Calculated properties

In the lab, unstrained Ta2O5 (Pmmm) shows a volume of 12.73 Å³/atom (diffraction).
Q: What does PET-MAD-S 1.6 (machine-learned potential) give for Ta2O5 (Cmmm) (-2% biaxial strain in the (100) plane)?
A: The V/N is 13.4 Å³ per atom.

Task: estimate the r2SCAN meta-GGA result for Al2PSb (R3m) (at 2 GPa).
Answer: V/N 24.1 Å³ per atom

Task: estimate the r2SCAN meta-GGA result for K5LiSe3 (#189).
Answer: V/N 35.3 Å³ per atom

Task: estimate the rigid-ion Morse (force field) result for GeSiO4 (#4) ((001) plane strained biaxially by -1.6%).
Answer: V/N 17.3 Å³ per atom

Experimentally, unstrained EuGa4 (I4/mmm) has a volume of 20.94 Å³/atom (diffraction).
Task: estimate the PET-OMat-S (machine-learned potential) result for EuGa4 (#139) ((001) plane strained biaxially by +3%).
Answer: V/N 21.7 Å³ per atom

Q: What does DFT (PBEsol) give for HfZrTi2S8 (#6) ((001) plane strained biaxially by -3.6%)?
A: The V/N is 17.6 Å³ per atom.

Q: What does MACE-MPA-0 (machine-learned potential) give for LiSbTe2 (#166)?
A: The V/N is 28.7 Å³ per atom.

Q: What does DFT (PBE) give for AgHgO (#123)?
A: The V/N is 18.8 Å³ per atom.